Relaxed structures from a DFT study of Ru on Si's site in Si2ON2 (Cmc21)

They can include metastable forms and reference structures, such as a clean host or a free molecule. Learned potentials proposed many of the starting structures, and made any amorphous part.

A periodic cell (N32O16RuSi31, charge +4), relaxed in HSE06 with forces of up to 0.10 eV/Å left:
80
Lattice="8.8846 -5.5009 0 -8.8846 -5.5009 0 0 -5.5009 -9.712" pbc="T T T"
O 4.448 -12.464 -9.707
Si 1.492 -10.116 -9.612
O -0.041 -9.755 -9.61
O -4.483 -12.477 -9.452
O -0.174 -14.99 -9.341
N -2.613 -14.365 -8.958
N -1.949 -11.628 -8.971
N 6.903 -11.61 -8.973
N -2.533 -8.87 -8.984
N 1.938 -11.641 -8.918
N 2.427 -8.849 -8.906
N -6.791 -11.399 -8.829
N -6.339 -10.146 -8.812
Si 1.584 -11.921 -7.259
Si -1.551 -11.795 -7.297
Si -2.821 -9.057 -7.298
Si 5.996 -9.018 -7.254
Si -1.628 -6.284 -7.298
Si 2.869 -9.119 -7.24
O -0.044 -6.689 -7.187
O 0.01 -12.212 -7.09
O -4.385 -9.509 -7.056
Si -5.954 -9.312 -7.111
Si 1.505 -6.382 -7.136
O 4.436 -9.393 -7.028
N -1.845 -10.26 -6.556
N -6.405 -7.744 -6.582
N -2.54 -7.529 -6.557
N -2.521 -13 -6.543
N 1.982 -10.409 -6.525
N 6.965 -10.265 -6.548
N 2.461 -7.615 -6.497
N 1.934 -4.939 -6.356
Si 1.599 -10.238 -4.866
Si -1.507 -10.125 -4.873
Si -6.022 -7.546 -4.873
Si -2.89 -7.413 -4.88
Si 2.914 -7.44 -4.852
Si 6.029 -7.346 -4.867
Si -1.611 -4.64 -4.86
Si 1.51 -4.752 -4.719
O 0.068 -9.832 -4.568
O -4.478 -7.206 -4.627
O 4.445 -7.022 -4.59
O -0.036 -4.405 -4.504
N 2.599 -8.991 -4.161
N 1.937 -11.79 -4.149
N -1.904 -11.626 -4.115
N -2.442 -8.892 -4.116
N 6.389 -8.866 -4.133
N -2.033 -6.138 -4.119
N -6.403 -9.034 -4.017
N 1.895 -6.3 -4.019
Si 3.014 -9.133 -2.551
Si -2.829 -9.038 -2.461
Si -7.308 -6.487 -2.5
Si -1.705 -6.28 -2.451
Si 7.358 -6.264 -2.455
Si -2.793 -3.491 -2.464
Si 1.397 -6.509 -2.433
Si 2.967 -3.705 -2.39
O -4.37 -9.488 -2.154
O 0.034 -12.091 -2.133
O 4.517 -9.248 -2.13
O -0.134 -6.642 -2.123
N 2.089 -10.418 -1.845
N -1.869 -10.245 -1.686
N -2.591 -7.523 -1.68
N 6.47 -7.508 -1.7
N -1.986 -4.777 -1.696
N -6.434 -7.707 -1.639
N 2.249 -7.835 -1.518
N 2.235 -5.164 -1.484
Ru 1.391 -9.532 -0.414
Si 2.984 -6.618 -0.432
Si -2.83 -1.872 -0.058
Si -2.904 -7.339 -0.004
Si -1.63 -4.625 -0.036
Si 7.136 -4.602 -0.005
Si 2.908 -1.929 -0.018

A periodic cell (N32O16RuSi31, charge +4), relaxed in DD-RSH-CAM with forces of up to 0.53 eV/Å left:
80
Lattice="8.8846 -5.5009 0 -8.8846 -5.5009 0 0 -5.5009 -9.712" pbc="T T T"
Si -2.906 -12.872 -9.705
Si 7.152 -10.121 -9.686
Si 1.497 -10.13 -9.604
O -0.038 -9.837 -9.59
O -4.496 -12.513 -9.495
O -0.186 -15.177 -9.296
N -1.992 -11.636 -8.958
N 6.884 -11.632 -8.954
N -2.507 -8.876 -8.989
N -2.634 -14.387 -8.949
N 1.982 -11.646 -8.926
N 2.416 -8.856 -8.889
N -6.581 -10.169 -8.824
N -6.697 -11.414 -8.735
Si 1.576 -11.896 -7.27
Si -1.579 -11.795 -7.295
Si -2.853 -9.055 -7.318
Si 6 -9.033 -7.254
Si -1.613 -6.295 -7.299
O -4.458 -9.412 -7.23
Si 2.88 -9.118 -7.225
O -0.007 -6.621 -7.196
O 0 -12.107 -7.139
Si -6.016 -9.278 -7.108
O 4.437 -9.345 -7.015
Si 1.536 -6.388 -7.049
N -6.482 -7.737 -6.556
N -2.481 -13.033 -6.526
N 2.009 -10.41 -6.519
N -1.95 -10.286 -6.538
N 6.935 -10.295 -6.534
N -2.499 -7.558 -6.545
N 2.457 -7.638 -6.458
N 1.988 -4.945 -6.312
Si 1.592 -10.232 -4.871
Si -1.536 -10.141 -4.873
Si -6.038 -7.532 -4.864
Si -2.885 -7.434 -4.877
Si 6.053 -7.379 -4.858
Si -1.609 -4.673 -4.859
Si 2.932 -7.453 -4.83
O -4.48 -7.271 -4.692
Si 1.522 -4.745 -4.702
O 0.048 -9.882 -4.639
O 4.469 -7.105 -4.6
O -0.031 -4.487 -4.543
N 1.964 -11.761 -4.128
N -1.926 -11.633 -4.101
N 2.562 -8.982 -4.138
N -2.431 -8.898 -4.093
N 6.442 -8.882 -4.116
N -2.051 -6.155 -4.099
N -6.443 -9 -3.996
N 1.953 -6.271 -4.016
Si 3.05 -9.097 -2.552
Si -7.316 -6.445 -2.493
Si -2.759 -3.512 -2.457
Si -2.827 -9.038 -2.442
Si 1.447 -6.473 -2.442
Si -1.67 -6.298 -2.442
Si 7.344 -6.258 -2.445
Si 2.951 -3.667 -2.386
O 0.033 -11.998 -2.161
O -4.389 -9.387 -2.171
O 4.548 -9.255 -2.175
O -0.085 -6.626 -2.164
N 2.075 -10.357 -1.842
N -1.925 -10.268 -1.659
N -2.533 -7.541 -1.655
N 6.514 -7.538 -1.69
N -1.969 -4.802 -1.685
N -6.473 -7.68 -1.629
N 2.351 -7.748 -1.587
N 2.248 -5.123 -1.473
Ru 1.286 -9.346 -0.531
Si 3.032 -6.588 -0.453
Si -2.811 -1.882 -0.059
O 4.482 -6.954 -0.037
Si -1.628 -4.649 -0.026
Si 2.909 -1.974 -0.029

A periodic cell (N32O16RuSi31, charge +2), relaxed in DD-RSH-CAM with forces of up to 0.30 eV/Å left:
80
Lattice="8.8846 -5.5009 0 -8.8846 -5.5009 0 0 -5.5009 -9.712" pbc="T T T"
Si -1.568 -10.207 -9.706
Ru -7.362 -10.126 -9.675
O -0.167 -15.175 -9.598
O -4.433 -12.615 -9.532
O 4.499 -12.625 -9.532
O 0.006 -9.93 -9.49
N -2.572 -14.434 -8.932
N 2.589 -14.383 -8.905
N -6.855 -11.702 -8.937
N -1.965 -11.695 -8.936
N 2.001 -11.686 -8.938
N 6.926 -11.686 -8.949
N -2.455 -8.947 -8.939
N 2.468 -8.933 -8.942
Si -1.569 -11.84 -7.273
Si 1.57 -11.827 -7.274
Si -2.834 -9.087 -7.273
Si 2.856 -9.087 -7.267
Si 5.986 -9.071 -7.252
Si -1.604 -6.321 -7.274
Si -5.972 -9.062 -7.183
Si 1.547 -6.341 -7.215
O 0.008 -12.129 -7.084
O -4.418 -9.369 -7.054
O -0.015 -6.581 -7.115
O 4.417 -9.345 -7.026
N -2.472 -13.085 -6.509
N 2.478 -13.068 -6.5
N -6.921 -10.326 -6.527
N -1.952 -10.341 -6.512
N 1.953 -10.331 -6.513
N 6.889 -10.334 -6.518
N -2.467 -7.586 -6.516
N 2.456 -7.582 -6.515
Si 1.556 -10.181 -4.856
Si -2.864 -7.439 -4.851
Si 2.875 -7.421 -4.854
Si -1.592 -4.694 -4.854
Si -1.578 -10.194 -4.847
Si -6.003 -7.429 -4.84
Si 6.019 -7.445 -4.848
Si 1.551 -4.678 -4.843
O -0.015 -4.42 -4.659
O -0.005 -9.921 -4.609
O -4.439 -7.168 -4.628
O 4.441 -7.174 -4.633
N -1.975 -11.692 -4.087
N 1.976 -11.675 -4.082
N -6.443 -8.921 -4.091
N -2.475 -8.939 -4.095
N 2.456 -8.923 -4.093
N 6.41 -8.943 -4.086
N -1.977 -6.188 -4.088
N 1.978 -6.172 -4.093
Si 2.928 -9.011 -2.472
Si -7.354 -6.415 -2.469
Si -2.894 -9.065 -2.444
Si -1.574 -6.342 -2.429
Si 1.556 -6.325 -2.436
Si 7.266 -6.328 -2.427
Si -2.841 -3.602 -2.425
Si 2.854 -3.599 -2.441
O -0.023 -12.005 -2.165
O 4.451 -9.366 -2.195
O -4.466 -9.315 -2.218
O 0 -6.62 -2.221
N -2.074 -10.356 -1.663
N 2.005 -10.358 -1.672
N -6.449 -7.598 -1.66
N -2.457 -7.598 -1.658
N 2.461 -7.59 -1.654
N 6.447 -7.616 -1.66
N -1.971 -4.854 -1.654
N 1.977 -4.846 -1.658
Si -2.855 -7.423 -0.004
Si 2.945 -7.353 -0.029
Si 1.567 -4.695 0
Si 7.122 -4.685 -0.009
Si -2.819 -1.963 -0.003
Si 2.934 -2.005 -0.034

A periodic cell (N32O16RuSi31, charge +2, net moment 2 μB), relaxed in DD-RSH-CAM:
80
Lattice="8.8846 -5.5009 0 -8.8846 -5.5009 0 0 -5.5009 -9.712" pbc="T T T"
Si -2.893 -12.917 -9.71
Si -1.573 -10.207 -9.701
Si 7.119 -10.18 -9.706
Si -2.831 -7.464 -9.71
O -0.182 -15.224 -9.47
O 4.473 -12.67 -9.524
O -4.476 -12.601 -9.527
O 0 -9.933 -9.488
N -2.599 -14.428 -8.934
N 2.567 -14.407 -8.907
N -6.897 -11.686 -8.939
N -1.986 -11.693 -8.935
N 1.982 -11.689 -8.943
N 6.892 -11.682 -8.94
N -2.453 -8.944 -8.936
N 2.454 -8.936 -8.948
Si -1.57 -11.84 -7.275
Si 1.568 -11.833 -7.275
Si -2.817 -9.087 -7.268
Si 2.85 -9.085 -7.274
Si 5.977 -9.064 -7.251
Si -1.601 -6.312 -7.274
Si -5.95 -9.08 -7.183
Si 1.558 -6.324 -7.209
O 0.006 -12.136 -7.088
O -0.008 -6.563 -7.123
O -4.399 -9.373 -7.046
O 4.408 -9.341 -7.026
N -2.472 -13.079 -6.506
N 2.488 -13.079 -6.517
N -6.899 -10.326 -6.512
N -1.938 -10.34 -6.508
N 1.951 -10.333 -6.521
N 6.885 -10.326 -6.517
N -2.449 -7.587 -6.513
N 2.459 -7.578 -6.518
Si 1.563 -10.185 -4.861
Si -5.996 -7.434 -4.852
Si -2.855 -7.437 -4.852
Si 2.882 -7.421 -4.858
Si -1.587 -4.69 -4.855
Si -1.568 -10.187 -4.843
Si 6.027 -7.436 -4.844
Si 1.558 -4.684 -4.84
O -0.008 -4.426 -4.661
O 0.006 -9.915 -4.605
O -4.433 -7.172 -4.642
O 4.448 -7.169 -4.63
N -1.968 -11.682 -4.08
N 1.975 -11.687 -4.099
N -6.436 -8.925 -4.097
N -2.467 -8.933 -4.088
N 2.475 -8.929 -4.106
N 6.431 -8.929 -4.085
N -1.979 -6.18 -4.087
N 1.977 -6.181 -4.09
Si 2.955 -9.021 -2.487
Si -7.338 -6.413 -2.481
Si -2.893 -9.06 -2.439
Si -1.584 -6.338 -2.426
Si 1.545 -6.339 -2.438
Si 7.278 -6.311 -2.42
Si -2.815 -3.585 -2.425
Si 2.854 -3.613 -2.446
O -0.008 -11.981 -2.165
O -4.465 -9.323 -2.219
O 4.481 -9.334 -2.206
O -0.01 -6.634 -2.218
N 2.086 -10.379 -1.71
N -2.055 -10.339 -1.654
N -6.468 -7.62 -1.669
N -2.482 -7.583 -1.653
N 2.44 -7.614 -1.651
N 6.461 -7.601 -1.651
N 1.974 -4.86 -1.662
N -1.962 -4.846 -1.651
Si 2.915 -7.353 -0.029
Si 1.557 -4.698 -0.004
Ru -7.365 -4.61 -0.027
Si 2.89 -2.003 -0.042

A periodic cell (N32O16RuSi31, charge -4), relaxed in DD-RSH-CAM with forces of up to 0.15 eV/Å left:
80
Lattice="8.8846 -5.5009 0 -8.8846 -5.5009 0 0 -5.5009 -9.712" pbc="T T T"
Ru 0.944 -15.544 -9.708
O 4.484 -12.496 -9.67
Si 7.608 -10.277 -9.65
Si -1.625 -10.203 -9.71
O -4.49 -12.686 -9.555
O -0.03 -9.959 -9.525
N -2.473 -14.472 -8.988
N 6.919 -11.752 -8.964
N -2.013 -11.709 -8.963
N 1.98 -11.692 -8.973
N -2.522 -8.952 -8.968
N 2.471 -8.967 -8.979
N -6.133 -8.879 -8.928
N 1.804 -6.308 -8.946
O 8.447 -10.195 -8.063
Si -1.305 -6.052 -7.395
Si -1.573 -11.83 -7.308
Si 1.602 -11.844 -7.307
Si -5.932 -9.068 -7.321
Si 2.864 -9.06 -7.315
Si 6.034 -9.101 -7.327
Si -2.814 -8.997 -7.264
Si 1.564 -6.303 -7.31
O 0.01 -12.09 -7.12
O 4.437 -9.305 -7.125
O -4.365 -9.312 -6.926
O 0.072 -6.714 -6.799
N -1.934 -10.324 -6.551
N -2.449 -13.09 -6.539
N 2.47 -13.083 -6.515
N -6.806 -10.339 -6.513
N 1.989 -10.334 -6.543
N 2.511 -7.57 -6.548
N -2.365 -7.532 -6.546
N 6.703 -10.378 -6.412
Si -1.563 -10.184 -4.879
Si 1.61 -10.195 -4.862
Si -6.006 -7.44 -4.871
Si -2.827 -7.433 -4.928
Si 2.88 -7.434 -4.898
Si 6.034 -7.444 -4.881
Si -1.611 -4.709 -4.854
Si 1.584 -4.693 -4.899
O 0.021 -9.942 -4.678
O -4.42 -7.201 -4.674
O 4.46 -7.17 -4.671
O -0.011 -4.454 -4.704
N -1.997 -11.676 -4.136
N 2.003 -11.692 -4.13
N -6.453 -8.926 -4.101
N -2.443 -8.926 -4.111
N 2.495 -8.913 -4.141
N 6.445 -8.919 -4.081
N -1.994 -6.187 -4.062
N 1.994 -6.179 -4.103
Si 7.3 -6.313 -2.451
O -0.024 -12.185 -2.438
Si -2.866 -9.116 -2.439
Si 2.834 -9.082 -2.441
Si -7.346 -6.266 -2.44
Si -1.596 -6.346 -2.42
Si 1.587 -6.326 -2.442
Si -2.868 -3.565 -2.432
Si 2.829 -3.541 -2.438
O -4.474 -9.293 -2.279
O 4.441 -9.304 -2.269
O -0.004 -6.576 -2.236
N 1.906 -10.284 -1.834
N -2.056 -10.382 -1.7
N -6.475 -7.569 -1.682
N -2.472 -7.605 -1.672
N 2.467 -7.563 -1.682
N 6.462 -7.61 -1.678
N -2.009 -4.85 -1.663
N 1.956 -4.822 -1.679
Si -2.908 -7.506 -0.006
Si 2.936 -7.461 -0.002
Si 1.566 -4.702 -0.007
Si -2.854 -1.915 -0.018
Si 2.774 -1.901 -0.004

A periodic cell (N32O16RuSi31, charge -4, net moment 2 μB), relaxed in DD-RSH-CAM with forces of up to 0.16 eV/Å left:
80
Lattice="8.8846 -5.5009 0 -8.8846 -5.5009 0 0 -5.5009 -9.712" pbc="T T T"
Si 2.89 -12.981 -9.708
Si 2.818 -7.432 -9.704
O -4.459 -12.683 -9.581
O 4.457 -12.551 -9.626
Si 7.547 -10.156 -9.648
O -0.013 -9.943 -9.532
N -2.502 -14.442 -8.966
N -2.004 -11.691 -8.964
N 1.965 -11.7 -8.966
N 6.918 -11.708 -9.001
N 2.511 -9.003 -8.981
N -2.499 -8.934 -8.973
N 2.624 -14.384 -8.915
N 1.925 -6.343 -8.896
O 8.455 -10.178 -8.098
Si -1.292 -6.034 -7.429
Si 1.59 -11.856 -7.303
Si -1.579 -11.816 -7.305
Si -5.963 -9.081 -7.326
Si 2.868 -9.075 -7.304
Si 6.023 -9.084 -7.303
Si -2.817 -8.982 -7.276
Si 1.6 -6.333 -7.3
O -0.002 -12.083 -7.107
O 4.439 -9.314 -7.088
O -4.377 -9.293 -6.975
O 0.08 -6.71 -6.837
N -1.944 -10.311 -6.55
N -2.368 -7.514 -6.563
N -2.463 -13.07 -6.531
N 2.456 -13.098 -6.512
N -6.799 -10.361 -6.504
N 1.991 -10.349 -6.538
N 2.504 -7.603 -6.513
N 6.73 -10.361 -6.425
Si -1.56 -10.174 -4.88
Si 1.61 -10.205 -4.86
Si -6.007 -7.459 -4.878
Si -2.826 -7.42 -4.943
Si 2.884 -7.45 -4.878
Si 6.036 -7.435 -4.868
Si -1.603 -4.701 -4.859
Si 1.588 -4.708 -4.898
O 0.024 -9.942 -4.678
O -4.423 -7.202 -4.689
O -0.003 -4.455 -4.702
O 4.462 -7.167 -4.648
N -1.985 -11.667 -4.128
N 1.99 -11.716 -4.136
N -6.448 -8.941 -4.101
N -2.439 -8.911 -4.122
N 2.503 -8.933 -4.132
N 6.447 -8.916 -4.082
N -1.997 -6.177 -4.07
N 1.993 -6.191 -4.096
Si -2.867 -9.1 -2.453
Si -7.334 -6.296 -2.452
O -0.027 -12.161 -2.356
Si 2.83 -9.094 -2.434
Si -1.588 -6.335 -2.428
Si 1.591 -6.336 -2.436
Si 7.289 -6.299 -2.436
Si -2.874 -3.563 -2.432
Si 2.835 -3.55 -2.44
O -4.469 -9.295 -2.293
O 4.438 -9.326 -2.26
O 0 -6.562 -2.248
N 1.896 -10.306 -1.855
N -2.074 -10.363 -1.7
N -6.465 -7.584 -1.674
N -2.461 -7.595 -1.681
N 2.475 -7.572 -1.687
N 6.435 -7.596 -1.683
N -2 -4.839 -1.667
N 1.969 -4.831 -1.68
Ru 0.9 -10.113 -0.048
Si -2.888 -7.48 -0.017
Si -1.607 -4.687 -0.004
Si 1.58 -4.713 -0.008
Si -2.863 -1.898 -0.018

A periodic cell (N32O16RuSi31, charge -3, net moment 3 μB), relaxed in DD-RSH-CAM with forces of up to 0.17 eV/Å left:
80
Lattice="8.8846 -5.5009 0 -8.8846 -5.5009 0 0 -5.5009 -9.712" pbc="T T T"
Si 2.857 -12.984 -9.709
Si 2.831 -7.441 -9.708
O -4.454 -12.676 -9.569
O 4.429 -12.612 -9.593
Si 7.455 -10.174 -9.629
O -0.005 -9.93 -9.543
N -2.489 -14.416 -8.969
N -1.996 -11.674 -8.963
N 1.959 -11.695 -8.966
N 6.883 -11.719 -9.013
N 2.507 -8.993 -8.973
N -2.487 -8.93 -8.976
N 2.531 -14.387 -8.915
N 1.937 -6.338 -8.89
O 8.448 -10.217 -8.193
Si -1.34 -6.085 -7.418
Si 1.588 -11.853 -7.301
Si -1.58 -11.8 -7.302
Si -5.984 -9.082 -7.326
Si 2.879 -9.086 -7.302
Si 6.032 -9.067 -7.297
Si -2.824 -8.981 -7.286
Si 1.607 -6.355 -7.279
O -0.004 -12.068 -7.102
O 4.453 -9.318 -7.102
O -4.392 -9.279 -7.029
O 0.07 -6.71 -6.867
N -2.375 -7.503 -6.571
N -2.458 -13.057 -6.528
N 2.447 -13.104 -6.513
N -6.813 -10.366 -6.503
N 2.005 -10.356 -6.535
N -1.957 -10.299 -6.545
N 2.514 -7.613 -6.509
N 6.774 -10.339 -6.44
Si -1.556 -10.166 -4.88
Si 1.612 -10.211 -4.864
Si -6.001 -7.462 -4.88
Si 2.89 -7.454 -4.869
Si -2.822 -7.41 -4.937
Si 6.036 -7.422 -4.864
Si -1.589 -4.687 -4.858
Si 1.595 -4.707 -4.884
O 0.028 -9.941 -4.685
O -4.418 -7.197 -4.698
O 0.007 -4.442 -4.689
O 4.463 -7.162 -4.642
N -1.986 -11.653 -4.114
N 1.988 -11.723 -4.135
N -6.423 -8.946 -4.098
N -2.423 -8.9 -4.115
N 2.5 -8.94 -4.13
N 6.447 -8.907 -4.085
N -1.991 -6.165 -4.077
N 1.994 -6.196 -4.097
Si -7.327 -6.319 -2.456
Si -2.842 -9.08 -2.446
Si 2.825 -9.099 -2.439
Si -1.582 -6.318 -2.434
Si 1.592 -6.334 -2.437
Si 7.293 -6.301 -2.434
Si -2.886 -3.563 -2.439
Si 2.863 -3.563 -2.437
O -0.026 -12.169 -2.327
O -4.437 -9.305 -2.275
O 4.428 -9.345 -2.253
O 0.001 -6.556 -2.242
N 1.884 -10.318 -1.847
N -2.008 -10.336 -1.671
N -6.449 -7.592 -1.675
N -2.451 -7.578 -1.677
N 2.458 -7.585 -1.684
N 6.404 -7.58 -1.694
N -1.995 -4.825 -1.673
N 1.991 -4.838 -1.677
Ru 0.929 -10.157 -0.033
Si -2.883 -7.449 -0.019
Si -1.594 -4.676 -0.012
Si 1.584 -4.707 -0.01
Si -2.893 -1.924 -0.03

A periodic cell (N32O16RuSi31, charge -3, net moment 3 μB), relaxed in HSE06 with forces of up to 0.19 eV/Å left:
80
Lattice="8.8846 -5.5009 0 -8.8846 -5.5009 0 0 -5.5009 -9.712" pbc="T T T"
O 4.425 -12.541 -9.552
Si 7.496 -10.16 -9.637
O -4.451 -12.607 -9.532
O -0.006 -9.862 -9.505
N -2.508 -14.431 -8.98
N -1.961 -11.681 -8.975
N 1.921 -11.706 -8.98
N 6.925 -11.719 -9.022
N 2.539 -8.995 -8.992
N -2.523 -8.933 -8.989
N 2.558 -14.413 -8.938
N 1.894 -6.337 -8.916
O 8.485 -10.181 -8.159
Si -1.333 -6.098 -7.415
Si 1.58 -11.861 -7.305
Si -1.578 -11.811 -7.303
Si -5.978 -9.094 -7.332
Si 2.877 -9.091 -7.31
Si 6.026 -9.081 -7.302
Si -2.824 -8.989 -7.289
Si 1.588 -6.355 -7.288
O -0.006 -12.138 -7.062
O 4.446 -9.382 -7.071
O -4.388 -9.341 -6.998
O 0.063 -6.754 -6.841
N -1.923 -10.293 -6.558
N 1.966 -10.345 -6.552
N -2.396 -7.496 -6.585
N -2.495 -13.055 -6.542
N 2.482 -13.096 -6.532
N -6.832 -10.364 -6.515
N 2.537 -7.599 -6.53
N 6.776 -10.351 -6.441
Si -1.553 -10.157 -4.882
Si 1.606 -10.199 -4.869
Si -5.998 -7.451 -4.886
Si -2.824 -7.4 -4.941
Si 2.891 -7.441 -4.877
Si 6.029 -7.414 -4.867
Si -1.592 -4.679 -4.856
Si 1.592 -4.699 -4.89
O 0.028 -9.868 -4.65
O -4.418 -7.132 -4.665
O 0.005 -4.381 -4.663
O 4.459 -7.092 -4.611
N 1.953 -11.728 -4.152
N -1.953 -11.661 -4.128
N -6.394 -8.949 -4.112
N -2.458 -8.905 -4.129
N 2.539 -8.946 -4.146
N 6.411 -8.911 -4.092
N -1.957 -6.173 -4.084
N 1.959 -6.202 -4.109
Si -7.337 -6.329 -2.462
Si -2.844 -9.092 -2.448
Si 2.829 -9.106 -2.443
Si -1.578 -6.33 -2.431
Si 1.588 -6.342 -2.44
Si 7.296 -6.311 -2.435
Si -2.893 -3.571 -2.436
Si 2.866 -3.57 -2.442
O -0.028 -12.24 -2.299
O -4.438 -9.37 -2.241
O 4.425 -9.414 -2.215
O 0.002 -6.623 -2.202
N 1.845 -10.307 -1.863
N -1.974 -10.331 -1.684
N -6.414 -7.58 -1.69
N -2.483 -7.576 -1.687
N 2.496 -7.578 -1.698
N 6.366 -7.572 -1.703
N -1.963 -4.819 -1.683
N 1.955 -4.829 -1.692
Ru 0.949 -10.156 -0.041
Si 2.859 -7.48 0
Si -2.881 -7.447 -0.018
Si -1.592 -4.665 -0.011
Si 1.578 -4.698 -0.015
Si -2.897 -1.905 -0.026
Si 2.838 -1.927 -0.003
